Calculated properties

Q: What does GGA-PBE give for N8Si6Sr in #44?
A: The harmonic mean of the directional hole effective masses is 1.532 m0.

Task: estimate the PET-OMAD-S (machine-learned potential) result for BaB6 (barium hexaboride) in #221.
Answer: K_0 148 GPa

Task: estimate the revPBE result for Au5Rb in #191.
Answer: electronic DOS in a window of about ±0.2 eV centered on the Fermi energy 0.205 states/eV per atom

Task: estimate the GGA-PBEsol result for Sr2GaTaO6 in I4/m (-3% uniaxial strain along [001]).
Answer: length of lattice vector a 5.608 Å, cell length c 7.697 Å, mass per unit volume 7.160 g cm⁻³, avg. NN distance r_NN 2.081 Å, smallest first-neighbour distance of oxygen 1.900 Å and first-shell O bond distance (max.) 2.005 Å
Measurements on unstrained Sr2GaTaO6 (I4/m) find a = 5.575, c = 7.895 Å (298 K, diffraction).

Q: What does SevenNet-l3i5 (machine-learned potential) give for ordered Sn0.5Si0.5O2 in #65 (biaxial ε_∥ = +0.5%, (010) plane)?
A: The minimum optical phonon frequency ω_min at the Γ point (imaginary modes negative) is 154.1 cm-1.

Task: estimate the SCAN result for ordered Sc0.5In0.5N in #187.
Answer: harmonic mean of the directional hole effective masses 0.607 m0

Task: estimate the r²SCAN+rVV10 result for Fe3Ni in #221 (lattice fixed to that of Fe3Pt).
Answer: electronic DOS in a window of about ±0.2 eV centered on the Fermi energy 1.071 states/eV per atom, average Fermi velocity 2.855 10⁵ m/s, spin polarisation of the electronic states near the Fermi level -70.51 % and largest atomic spin magnetic moment 2.946 Bohr magnetons

Task: estimate the CHGNet 0.3.0 (machine-learned potential) result for LaFeNi4 in P-6m2 (+2.4% biaxial strain in the (11-20) plane).
Answer: strain energy 8.397 meV per atom and half-trace of the in-plane stress tensor (compression negative) 3.969 GPa

Q: What does r²SCAN give for N3TaW2 in #164 (under 9 GPa pressure)?
A: The cell volume per atom is 10 Å^3/atom.

Q: What does PET-OMAD-S (machine-learned potential) give for GeO6Si2 in #5 (ε_[100] = -1.5%, uniaxial)?
A: The cell volume per atom is 13 Å^3/atom.

Q: What does PBE+D3(BJ) give for ordered Cd0.5Zn0.5Se in #160 (biaxial ε_∥ = +1.5%, (0001) plane) (remark: doubtful: it includes the strain energy of another functional's geometry)?
A: The strain energy is 2.383 meV per atom.

Task: estimate the PBE+D3(BJ) result for ordered In0.25Ga0.75S in #156 (remark: without LO-TO splitting).
Answer: highest phonon wavenumber at q = 0 (without LO–TO splitting) 356 cm-1

Task: estimate the GGA-PBEsol result for ZrSi (zirconium monosilicide) in #65 (lattice fixed to that of TiSi).
Answer: K_0 272 GPa

Q: What does GGA-PBE give for CoMoNbRu in #47 (biaxial ε_∥ = -2.4%, (001) plane)?
A: The cell volume per atom is 14 Å^3/atom.

Q: What does EAM (force field) give for AlMo6Pt in #200 (ε_[111] = +0.75%, uniaxial)?
A: The strain energy is 0.667 meV per atom and the uniaxial stress (tension positive) is 1.788 GPa.

Q: What does GGA-PBE give for BiNbTe2 in P-3m1?
A: The electronic DOS in a window of about ±0.2 eV centered on the Fermi energy is 0.928 states/eV per atom and the average Fermi velocity is 3.474 10⁵ m/s.

Task: estimate the PBEsol+D3(BJ) result for B3PAs2 in Imm2 (+1.6% biaxial strain in the (100) plane).
Answer: strain energy 7.609 meV per atom and half-trace of the in-plane stress tensor (compression negative) 6.014 GPa

Q: What does GGA-PBEsol give for Cd2MgO4Zn in #156?
A: The CBM effective mass is 0.10 m0.

Task: estimate the GGA-PBEsol result for matlockite-type ClFSr (biaxial ε_∥ = -1.2%, (001) plane).
Answer: harmonic mean of the directional hole effective masses 1.417 m0, strain energy 1.592 meV per atom and half-trace of the in-plane stress tensor (compression negative) -0.969 GPa

Q: What does GGA-PBE give for MgRuSn4 in #140 (biaxial ε_∥ = +2.4%, (001) plane)?
A: The cell volume per atom is 23 Å^3/atom.
Experimentally, unstrained MgRuSn4 (I4/mcm) has a volume of 21.21 Å³/atom (diffraction).

Q: What does LDA give for B2 AuZn in #221 (remark: without LO-TO splitting)?
A: The highest phonon wavenumber at q = 0 (without LO–TO splitting) is 149 cm-1.

Task: estimate the PET-OMat-S (machine-learned potential) result for Ge3Pt7Si5Zr in #6.
Answer: K_0 142 GPa

Q: What does GGA-PBEsol give for CoFe2Ni in #25?
A: The first-shell Ni bond distance (max.) is 2.502 Å.

Q: What does GGA-PBE give for NbNiP in Pnma?
A: The cell volume per atom is 13 Å^3/atom.

Task: estimate the GGA-PBEsol result for ordered Sn0.2Si0.8C in #160.
Answer: length of lattice vector a 3.173 Å, cell length c 39.21 Å, mass per unit volume 4.241 g cm⁻³, avg. NN distance r_NN 1.902 Å, smallest first-neighbour distance of silicon 1.850 Å and first-shell Si bond distance (max.) 1.934 Å

Task: estimate the LAK result for CGe5Si6 in #8 (remark: doubtful: it includes the strain energy of another functional's geometry).
Answer: formation energy per atom 0.2 eV/atom

Q: What does GW (G0W0 from PBEsol) give for Ge3PbSe4 in #6?
A: The theoretical E_gap is 0.9 eV.

Q: What does HSE06@PBE give for wurtzite magnesium oxide in #186 (under 4.5 GPa pressure)?
A: The theoretical lowest direct bandgap is 5.189 eV.
Experiment gives MgO (rock-salt, Fm-3m) at ambient pressure a band gap of 7.8 eV (approximate).

Task: estimate the r²SCAN result for NaBiS2 (sodium bismuth sulfide) in #141 (biaxial ε_∥ = +3%, (001) plane).
Answer: cell volume per atom 24 Å^3/atom

Task: estimate the GGA-PBE result for IrPt7Si8 in #6.
Answer: cell volume per atom 15 Å^3/atom

Q: What does GGA-PBE give for BaO6SrZr2 in #25?
A: The mass per unit volume is 5.612 g cm⁻³, the avg. NN distance r_NN is 2.242 Å, the length of lattice vector a is 4.204 Å, the cell parameter along the b axis is 8.405 Å, the cell length c is 4.215 Å and the mean Zr-site bond distance (CN = 6) is 2.105 Å.

Q: What does PBE+D3(BJ) give for InGaS2 in P63mc (on the lattice of InGaSe2) (remark: without LO-TO splitting)?
A: The highest phonon wavenumber at q = 0 (without LO–TO splitting) is 290 cm-1.